When CaAl2C2 in P-3m1, #164 is calculated with r²SCAN, the mass density is 3.022 g/cc, the mean nearest-neighbor separation is 2.182 angstrom, the cell length a is 3.461 angstrom, the cell parameter along the c axis is 6.256 angstrom and the mean Ca-site bond distance (CN = 18) is 3.065 angstrom. When BaSrCu2Sb2 in Imm2, #44 is calculated with HSE, the atomic volume is 28.0 Å^3/atom. When TiGe2O6 in P-31m is calculated with TM, the formation enthalpy is -2.20 eV/atom. When AgLaPtAu in R3m is calculated with GGA-PBEsol, the elastic stiffness c13 is 69.91 GPa, the elastic stiffness c33 is 113.5 GPa, the elastic stiffness c44 is 29.05 GPa, the intraband plasma frequency ω_p (isotropic average) is 4.504 eV, the intraband plasma energy for polarisation parallel to the basal plane is 5.060 eV and the Drude ħω_p (c-axis component) is 3.108 eV. When In2BiSbSe4Te2 in Cm, #8 is calculated with HLE17 (remark: doubtful), the electron effective mass m* is 0.32 mₑ. We ran HSE on Rb2RuClBr5 in I4mm, #107 and found that its formation enthalpy is -1.22 eV/atom. When V5Al in Cmmm, #65 is calculated with MS-B86bl, the electronic density of states near the Fermi level (within about 0.2 eV) is 1.006 states/eV per atom. We ran GGA-PBEsol on CuAlTe2 in I-42d (+3% biaxial strain in the (100) plane, other dimensions held) and found that its min. optical phonon freq. at Γ (imag. as negative) is 61.87 cm-1. We ran SevenNet-0 (machine-learned potential) on Sc2RuNi in P4/mmm, #123 (at 10 GPa) and found that its atomic volume is 15.3 Å^3/atom. When Ba2Nb2O7 in C2/m, #12 is calculated with GGA-PBEsol, the mean Ba-site bond distance (CN = 6) is 2.646 angstrom. We ran MS-PBEl on MgScV2N in P4/mmm, #123 and found that its formation enthalpy is -0.41 eV/atom. We ran GGA-PBEsol on CaHgBr2 in R-3m, #166 and found that its bulk modulus B_0 is 8 GPa. When TiTaV2Ge2 in P4mm, #99 is calculated with LAK, the electronic density of states near the Fermi level (within about 0.2 eV) is 0.382 states/eV per atom. When LiAgGa2S4 in I-42m, #121 is calculated with GGA-PBEsol, the atomic volume is 20.2 Å^3/atom. When PbCdSnS3 in P3m1, #156 (biaxially strained by +1.5% in the (0001) plane) is calculated with vdW-DF3-opt1, the energy difference ΔE with respect to the unstrained lattice is 2.938 meV/atom and the average in-plane stress (tensile positive) is 1.349 GPa. We ran PBEsol+D3(BJ) on KHg2AlS4 in I222, #23 (remark: doubtful: it includes the strain energy of another functional's geometry) and found that its formation enthalpy is -0.79 eV/atom. When Cu3In3SeS5 in P31m is calculated with PET-OMat-S (machine-learned potential), the atomic volume is 22.4 Å^3/atom. We ran HSE on NbAg2Cu in P4/mmm, #123 and found that its formation enthalpy is 0.49 eV/atom. In the lab, Cd3N2 (Ia-3) shows a formation enthalpy of 39.8 kcal/mol (298 K). When Cd3N2 in C2/m, #12 is calculated with r²SCAN, the formation enthalpy is 0.48 eV/atom. We ran PET-OMat-S (machine-learned potential) on Rh2In2Sn in P-3m1, #164 (remark: without LO-TO splitting) and found that its highest-frequency Γ mode without LO–TO splitting is 185 cm-1. Experiment gives FeCr2S4 (Fd-3m) at ambient pressure a volume of 17.83 Å³/atom (diffraction). We ran LDA on FeCr2S4 in C2/m (at 3 GPa) and found that its atomic volume is 12.4 Å^3/atom. When Ca3Ag2 in P-3m1, #164 is calculated with r2SCAN+SOC, the electronic density of states near the Fermi level (within about 0.2 eV) is 0.829 states/eV per atom. We ran r2SCAN+SOC on Cd2SnSiP4 in I-4, #82 and found that its calculated band gap is 1.57 eV. When LuScZnIn in I4/mmm, #139 (biaxially strained by +1.5% in the (110) plane) is calculated with r2SCAN+SOC, the atomic volume is 21.7 Å^3/atom.